DFT results

compound  symmetry  system  theory  remark  result  experiment
rock-salt titanium monoboride  Fm3̄m  -  MACE-MPA-0 (machine-learned potential)  -  K0 190 GPa  -
AuInO2  R-3m  on the lattice of AgInO2  MACE-MPA-0 (machine-learned potential)  -  C44 30.32 GPa; ν_VRH 0.336; longitudinal sound velocity vl (polycrystalline) 4.146 km s⁻¹; polycrystalline transverse sound velocity 2.062 km s⁻¹; elastic Debye temperature θD 275.9 K  -
W₆ZnSiTe₆  P6̄  cell parameters taken from W₆ZnSiSe₆  r2SCAN meta-GGA  -  average DOS within approximately ±0.4 eV of the Fermi level 0.348 states/eV per atom  -
PbAl2ZrO6  R32  on the lattice of BaAl2ZrO6  DFT (PBE)  -  mean NN distance 2.014 angstrom; ⟨dNN⟩ (Pb site, 12-fold coordination) 2.743 angstrom  -
PbSnSSe  Amm2  -  HSE06 hybrid DFT  -  calculated band-gap energy 1.1 eV  -
HfSn₃S₂Se₆  P3m1  biaxially strained by +1.6% in the (0001) plane  HSE06@PBE  -  calculated band-gap energy 1.2 eV  -
Al₄Se₃S  Pm  -  PBE+D3(BJ)  -  reciprocal of the direction-averaged inverse hole effective mass 0.463 m0; shear modulus (VRH average) 18.88 GPa; Hill-averaged Young's modulus 47.10 GPa; ν_VRH 0.248  -
HfSe2  -  sheet  DFT (PBEsol)  -  ionisation energy 5.5 eV  -
calcite-type vanadium(III) borate  -  -  DFT (PBE)  -  C13 118.6 GPa; C33 230.6 GPa; C44 86.31 GPa; ν_VRH 0.286; longitudinal sound velocity vl (polycrystalline) 8.840 km s⁻¹; polycrystalline transverse sound velocity 4.841 km s⁻¹  -
InGa3O6  R3  -1.2% biaxial strain in the (0001) plane  DFT (PBEsol)  -  electron band mass 0.21 m0  -
zinc silicon nitride  P3m1  biaxially strained by +1% in the (112̄0) plane  DFT (PBE)  -  volume per atom 11 Å³ per atom  -
RbPb2PBr2  P-6m2  -2% biaxial strain in the (0001) plane  HSE06@PBE  -  calculated band-gap energy 0.7 eV  -
α-quartz SiO2  P3221  -2% uniaxial strain along [0001]  MACE-MPA-0 (machine-learned potential)  -  strain energy Es 1.504 meV atom⁻¹; uniaxial stress σ (positive in tension) -1.779 GPa  -
Y₃C₂Br  P3̄m1  biaxially strained by -1.5% in the (0001) plane  PET-OMat-S (machine-learned potential)  -  volume per atom 19 Å³ per atom  -
Ta₄Mo₂RuCo  R3̄m  +2% biaxial (0001) strain at constant perpendicular cell length  MACE-MPA-0 (machine-learned potential)  -  strain energy Es 23.27 meV atom⁻¹; avg. in-plane stress (+ = tension) 11.10 GPa  -
niobium(IV) selenide  -  atomically thin sheet  DFT-LDA  -  WF 5.8 eV  -
HfZr₂TiO₈  C222  biaxially strained by +3.6% in the (001) plane  DFT (PBEsol)  -  strain energy Es 18.86 meV atom⁻¹; avg. in-plane stress (+ = tension) 6.428 GPa  -
Ti₃CN₂  P3̄m1  -  GFN1-xTB (tight binding)  -  shear modulus (VRH average) 113.3 GPa; Hill-averaged Young's modulus 294.7 GPa; C11 402.2 GPa; C12 169.0 GPa; C13 166.0 GPa; C33 402.9 GPa  -
SnCuO₂  P4mm  -  vdW-DF  -  formation energy per atom -1.0 eV atom⁻¹  -
bismuth scandium oxide  P3m1  -  r2SCAN meta-GGA  -  calculated lowest direct band-gap energy E_dir 1.656 eV  -
rock-salt caesium hydride  -  -  PBE+D3(BJ)  without LO-TO splitting  highest-frequency Γ mode without LO–TO splitting 395 cm⁻¹  -
Pb₂TiTaO₆  I4/m  -  DFT (PBEsol)  -  average DOS within approximately ±0.2 eV of the Fermi level 0.294 states/eV per atom  -
hexagonal gadolinium(III) oxide  -  -  DFT (PBE)  -  volume per atom 14 Å³ per atom  Gd2O3 (Ia-3): volume = 15.70 Å³/atom (diffraction)
InGa4AlAs6  P3m1  -0.5% uniaxial strain along [0001]  DFT (PBEsol)  -  volume per atom 24 Å³ per atom  -
NiPt  Pm3̄m  at 1.5 gigapascals  DFT (PBEsol)  -  volume per atom 13 Å³ per atom  -
CaPd₂Ge₂  I4/mmm  -  DFT (PBEsol)  -  average DOS within approximately ±0.2 eV of the Fermi level 0.514 states/eV per atom; ħω_p (directional average) 5.375 eV; bare in-plane plasma frequency ωp,ab 5.213 eV; c-axis Drude plasma frequency 5.685 eV; bulk resistivity × MFP, directional mean 10.99 10⁻¹⁶ Ω m²; ab-plane ρ × λ 10.70 10⁻¹⁶ Ω m²  -
Ni₃Sn₂Bi₂  C2/m  biaxially strained by +4.5% in the (001) plane  DFT (PBEsol)  doubtful: the cell's symmetry or starting geometry may have kept it from a lower structure  volume per atom 20 Å³ per atom  -
ScLuAl₂O₆  P3̄m1  -  DFT (PBE)  -  reciprocal of the direction-averaged inverse hole effective mass 1.146 m0  -
Ga2AlN3  P3m1  +0.8% uniaxial strain along [0001]  DFT-LDA  -  strain energy Es 0.833 meV atom⁻¹; uniaxial stress σ (positive in tension) 3.114 GPa  -
CuZr  Pm3̄m  +2% biaxial (111) strain at constant perpendicular cell length  r2SCAN meta-GGA  -  average vF 2.781 10⁵ m/s  -
Li2SrNb2O7  Cmcm  +0.75% biaxial strain in the (001) plane  HSE06@PBE  -  calculated band-gap energy 3.7 eV  -
BaSrRu2O6  Amm2  +2.4% biaxial strain in the (001) plane, other dimensions held  DFT (PBE)  -  average DOS within approximately ±0.2 eV of the Fermi level 0.657 states/eV per atom  -